compound, space group, system, theory, remark, result, measured
rock-salt VC, Fm-3m, -, WC, -, density of states within about 0.2 eV of the Fermi energy 0.548 states/eV per atom; average Fermi velocity 4.784 10⁵ m/s; Voigt–Reuss–Hill shear modulus 226.2 GPa; aggregate Young's modulus Y (VRH) 551.2 GPa; second-order elastic constant C11 696.5 GPa; second-order elastic constant C12 141.2 GPa, "shear modulus 157 GPa (298 K), Young's modulus 422 GPa"
AsGaLuP, Pmm2, -, PBEsol, -, cell parameter a 4.048 angstrom; unit-cell edge length b 4.125 angstrom; lattice parameter c 6.106 angstrom; mass per unit volume 5.710 g cm⁻³; mean nearest-neighbour (NN) spacing 2.484 angstrom, -
Cr4AlSnC2, P-6m2, -1.2% biaxial strain in the (0001) plane, PBEsol, -, density of states within about 0.2 eV of the Fermi energy 0.916 states/eV per atom; spin polarization near the Fermi level -5.38 %; maximum atom-resolved spin moment 0.428 μB; strain energy 3.940 meV/atom; mean biaxial stress (tension positive) -4.608 GPa, -
tetragonal HfO2, -, "+2% biaxial strain in the (001) plane, other dimensions held", mBJ, -, calculated minimum direct energy gap 6.053 eV, unstrained HfO2 (phase not stated): smallest direct gap 5.9 eV
4H-SZn, -, +0.8% biaxial strain in the (0001) plane, MACE-MPA-0+D3(BJ) (machine-learned potential), -, strain energy 1.230 meV/atom; mean biaxial stress (tension positive) 1.243 GPa, -
sinoite (N2OSi2), -, -1% uniaxial strain along [001], HSE06@PBE, -, calculated band gap E_g 6.57 eV, -
LaYO3, P3m1, -, MACE-MPA-0 (machine-learned potential), -, cell volume per atom 15.3 A^3/atom, -
BiGaIn2O6, R3, -, SevenNet-l3i5 (machine-learned potential), -, second-order elastic constant C44 49.37 GPa; Poisson's ratio (Hill) 0.344; longitudinal sound speed in the polycrystalline material 5.311 km s⁻¹; polycrystalline transverse sound velocity 2.587 km s⁻¹; Θ_D (elastic) 365.1 K, -
SeZn, P63mc, on the lattice of ZnS, LDA, -, Voigt–Reuss–Hill shear modulus 19.53 GPa; aggregate Young's modulus Y (VRH) 55.85 GPa; second-order elastic constant C11 156.2 GPa; second-order elastic constant C12 127.3 GPa; second-order elastic constant C13 107.1 GPa, "unstrained SeZn (F-43m): shear modulus 29.1 GPa; unstrained SeZn (cubic, F-43m): Young's modulus 67.2 GPa"
AsNbO4, Pmn21, +1.2% uniaxial strain along [001], PBE+D3(BJ), -, longest O bond length in the first coordination shell 2.053 angstrom; average transverse strain -0.052 %, -
pre-perovskite PbTiO3, I4/m, +0.75% biaxial strain in the (001) plane, PBE, -, cell volume per atom 15.5 A^3/atom, "unstrained PbTiO3 (I4/m): volume 14.65 Å³/atom (293 K, diffraction)"
NiAs-type PV, P63/mmc, -, RPBE, "doubtful: a missing or small moment may come from starting with too little spin, or none", density of states within about 0.4 eV of the Fermi energy 0.692 states/eV per atom, -
cubic AlN, F-43m, +2% biaxial strain in the (111) plane, PET-OMAD-S (machine-learned potential), -, strain energy 11.82 meV/atom; mean biaxial stress (tension positive) 8.654 GPa, -
Hf2MoSi2Ti, P21/m, -1.2% biaxial strain in the (010) plane, PBE, -, calculated band gap E_g 0.00 eV, -
AlAs2Ga, Cm, +1.5% uniaxial strain along [100], GFN1-xTB (tight binding), -, cell volume per atom 23.0 A^3/atom, -
MgZnGeO4, I212121, -, rigid-ion Morse (force field), -, Voigt–Reuss–Hill shear modulus 35.28 GPa; aggregate Young's modulus Y (VRH) 96.07 GPa; Poisson's ratio (Hill) 0.361; longitudinal sound speed in the polycrystalline material 6.075 km s⁻¹; polycrystalline transverse sound velocity 2.831 km s⁻¹; Θ_D (elastic) 412.3 K, -
Pb2GeSi, C222, on the lattice of Sn2GeSi, PBEsol, -, density of states within about 0.2 eV of the Fermi energy 0.427 states/eV per atom; average Fermi velocity 11.31 10⁵ m/s, -
CoFe7Ni5Pd, P4mm, -, MACE-MPA-0 (machine-learned potential), -, minimum optical phonon frequency ω_min at the Γ point (imaginary modes negative) 43.81 cm^-1, -
MoSSe, P-3m1, "+4.5% uniaxial strain along [0001], other dimensions held", PBE+D3(BJ), without LO-TO splitting, highest phonon wavenumber at q = 0 (without LO–TO splitting) 436 cm^-1, "MoSSe (P3m1): highest zone-centre phonon 442 cm⁻¹ (film, 1 layer, 10 K, Raman)"
MnNi2Tl, Fm-3m, -, WC, -, magnetic moment 1.07 μB/atom, -
Al3InO6, R3, +1% biaxial strain in the (0001) plane, PBEsol+D3(BJ), -, strain energy 2.855 meV/atom; mean biaxial stress (tension positive) 4.778 GPa, -
BaO6SnTi2, P4/mmm, -, MACE-MPA-0 (machine-learned potential), without LO-TO splitting, highest phonon wavenumber at q = 0 (without LO–TO splitting) 648 cm^-1, -
LaNiGa2, Cmmm, -, PET-OMAD-S (machine-learned potential), -, cell volume per atom 19.1 A^3/atom, -
PdSi, P213, -, PBE, -, mass per unit volume 7.677 g cm⁻³; mean nearest-neighbour (NN) spacing 2.579 angstrom; cell parameter a 4.882 angstrom; avg. NN distance at the Pd site (7 neighbors) 2.611 angstrom, "PdSi (MnP type, Pnma): density 7.76 g/cm³"
MgO2Zn, P3m1, -, LDA+U, doubtful: it includes the strain energy of another functional's geometry, E − E(Fmm2) -15.73 meV/atom, -
NaAu7O4, C2/m, -, r2SCAN, -, cell volume per atom 17.9 A^3/atom, -
Ge2Ru3, P-6m2, -, r2SCAN, -, cell volume per atom 15.5 A^3/atom, -
Co8Nb2TaTi, R3m, -3% biaxial strain in the (0001) plane, r2SCAN, -, out-of-plane strain ε_⊥ for the (0001) orientation 2.296 %, -
Se2Te2TiZr, -, "isolated sheet, +3% biaxial strain in its plane", PBE, doubtful, strain energy 15.13 meV/atom, -
CSi, Pmm2, -, SevenNet-0 (machine-learned potential), doubtful: it relaxed to a cell whose proportions differ from the given one's by over 8%, cell volume per atom 10.5 A^3/atom, CSi (R3m): volume 10.33 Å³/atom (diffraction)
Mn4SeTe3, P4mm, -, rev-vdW-DF2, -, cell volume per atom 24.9 A^3/atom, -
InNa3Se2, Pmmm, -, PBE, -, ΔE_f -0.62 eV per atom, -